DFT results

At the GGA-PBE level, wurtzite HgTe (under biaxial strain of +2.4% in the (11-20) plane) shows an energy relative to the unstrained structure of 7.080 meV/atom and an average in-plane stress (σ$_{xx}$ + σ$_{yy}$)/2 (tensile > 0) of 1.292 GPa.

According to GGA-PBE, CoNi$_{2}$Cu$_{3}$Sn$_{2}$ (#6) (+3% [100] uniaxial strain) has a N(E) within ~0.2 eV of E$_{F}$ of 0.602 states/eV per atom.

When SnS2 (P-3m1) is measured, the density is 4.51 g/cm³ (hexagonal) and a = 3.64 Å (hP3). According to r2SCAN+D3(BJ), 2H-SnS2 (P-3m1) has a mass density of 4.405 g/cc, a mean NN distance of 2.569 Å, an a of 3.658 Å, a length of lattice vector c of 5.946 Å and a shortest Sn–X distance (X any atom) of 2.569 Å.

As measured, ZnTe (P63mc) has a band gap of 2.3 eV (nanostructure, micro-photoluminescence of single nanowires at room temperature). According to GW (G0W0 from PBEsol), wurtzite ZnTe (P63mc) has a calculated band-gap energy of 2.25 eV.

At the GGA-PBEsol level, InAlO3 (R3c) shows a V/N of 10.2 A^3/atom.

According to HSE06@PBE, WMo$_{3}$Se$_{5}$Te$_{3}$ (#156) (external pressure of 8 GPa) has a calculated direct gap E$_{g}$,dir of 1.524 eV.

According to PBE0@PBE, an ultrathin sheet of InTe has a calculated band-gap energy of 2.59 eV.

At the GGA-PBEsol level, LiS (#194) shows a CBM effective mass of 0.52 m_0.

At the HSE level, Sr3Fe2O5Br2 (I4/mmm) (+1.5% biaxial strain in the (001) plane) (remark: not the ground state) shows a magnetic moment of 0.83 μB/atom.

In experiments on LiCl (Fm-3m), the highest zone-centre phonon is 201 cm⁻¹ (film, far-infrared transmission). At the GGA-PBEsol level, B1 LiCl (under biaxial strain of +2.4% in the (110) plane) (remark: without LO-TO splitting) shows a highest Γ-point phonon frequency of 199 cm-1.

At the GGA-PBE level, MnSnTe$_{3}$ (#146) shows a V/N of 29.0 A^3/atom.

In experiments on Sn (I41/amd), the volume is 27.06 Å³/atom (298 K, diffraction). At the GGA-PBE level, simple cubic Sn shows a V/N of 29.5 A^3/atom.